Simulation summary

Formula & Symmetry & Method & Remark & Result & observed \\
\hline
YAlO3 & Imma & PET-OMAD-S (machine-learned potential) & - & atomic volume 10 A^3/atom & YAlO3 (P63/mmc): volume = 12.34 Å³/atom (diffraction) \\
CaFe$_{2}$O$_{6}$Ti & R3 & hybrid DFT (HSE06) & - & net spin moment 0.0 Bohr magnetons per atom & - \\
CoPt2Ni & P3m1 & DFT (LDA) & - & net spin moment 0.8 Bohr magnetons per atom & - \\
Ta2O5 & Pmmn & DFT (PBEsol) & doubtful: it includes the strain energy of another functional's geometry & E$_{form}$ -2.9 eV atom⁻¹ & Ta2O5 (β, orthorhombic): formation enthalpy = -2047.3 kJ/mol \\